## monoclinic Ti5Se3S (space group Cm, No. 8)
MACE-MPA-0 (machine-learned potential) results
atomic volume: 17.9 A^3/atom

## tetragonal Sc2TeN (space group P4/mmm, No. 123)
PBEsol results
atomic volume: 18.5 A^3/atom

## monoclinic ordered Mg0.5Zn0.5O (space group Cm, No. 8), (001) biaxial strain, ε = +1.6%
PBEsol results
atomic volume: 12.0 A^3/atom

## triclinic C6F8O4 (space group P-1, No. 2), +1.5% axial strain in the [100] direction
rVV10 results
atomic volume: 11.9 A^3/atom

## tetragonal CrGa (space group P4/nmm, No. 129)
HSE06 results
atomic volume: 12.9 A^3/atom
expt.: CrGa (R-3m): volume 13.78 Å³/atom (diffraction)

## monoclinic LaBiO3 (space group C2/m, No. 12)
WC results
atomic volume: 18.0 A^3/atom

## Ba2In7Sn (space group P-4m2)
PET-OMat-S (machine-learned potential) results
atomic volume: 31.6 A^3/atom

## BaCrS2 (space group P4/nmm)
PET-OMat-S (machine-learned potential) results
atomic volume: 24.6 A^3/atom

## trigonal Ir2NiSi2 (space group P3m1, No. 156)
PBEsol results
atomic volume: 14.8 A^3/atom

## In4GaP4Bi (space group R3m)
GFN1-xTB (tight binding) results
atomic volume: 28.1 A^3/atom

## tetragonal K2ZnSnSe4 (space group I-42m, No. 121)
MS-PBEl results
atomic volume: 29.4 A^3/atom

## tetragonal MnZn2InN (space group P4/mmm, No. 123)
PBEsol results
atomic volume: 14.1 A^3/atom